{"formula": "CdHfAs₂", "sg": "R3̄m", "xc": "SevenNet-l3i5 (machine-learned potential)", "V/N [Å3/atom]": 22}
{"formula": "MnPd₂Ga", "sg": "Fm3̄m", "xc": "PET-OMat-S (machine-learned potential)", "lowest optical phonon frequency at Γ (imaginary shown as negative) [cm⁻¹]": 109.9}
{"formula": "rutile TiO2", "sg": "P42/mnm", "xc": "HSE06", "V/N [Å3/atom]": 10, "measured": "volume = 10.39 Å³/atom (300 K, diffraction)"}
{"formula": "Zr₂RuZn₂", "sg": "I4/mmm", "xc": "r2SCAN", "heat of formation [eV atom⁻¹]": -0.3}
{"formula": "AgCuAl₂", "sg": "I4̄m2", "case": "using the AgCuZn₂ cell parameters", "xc": "PBEsol", "resistivity–mean free path product in the basal plane [10⁻¹⁶ Ω m²]": 7.741, "c-axis resistivity–mean free path product [10⁻¹⁶ Ω m²]": 9.543}
{"formula": "LiLuSTe", "sg": "P3m1", "xc": "HSE06", "remark": "without LO-TO splitting", "maximum zone-center phonon frequency (no LO-TO splitting) [cm⁻¹]": 379}
{"formula": "B₄P₃N", "sg": "Imm2", "case": "+2% biaxial strain parallel to (010)", "xc": "HSE06", "calculated E_g^dir [eV]": 1.205}
{"formula": "AuNi₃", "sg": "Pm3̄m", "xc": "r2SCAN", "cell length a [Å]": 3.663, "density [g/cm3]": 12.60, "mean nearest-neighbor separation [Å]": 2.590}
{"formula": "Ga₈N₅P₃", "sg": "P3m1", "xc": "PBEsol", "C44 [GPa]": 59.38, "Voigt-Reuss-Hill Poisson ratio ν_VRH": 0.267, "empirical Vickers hardness estimate [GPa]": 10.43, "polycrystalline longitudinal elastic wave velocity v_l [km/s]": 6.452, "transverse acoustic velocity v_T in polycrystalline form [km/s]": 3.635, "θ_D from the mean sound velocity [K]": 495.9}
{"formula": "Cu2CdGeSe2S2", "sg": "P1", "xc": "PBEsol", "heat of formation [eV atom⁻¹]": -0.4}
{"formula": "SnHfSi₂O₈", "sg": "P2/m", "case": "using the SnGeSi₂O₈ cell parameters", "xc": "r2SCAN", "mean nearest-neighbor separation [Å]": 1.790, "average Hf-site bond length (6 nearest neighbors) [Å]": 2.002}
{"formula": "CdSnS₂", "sg": "P4/mmm", "xc": "r2SCAN+rVV10", "heat of formation [eV atom⁻¹]": -0.6}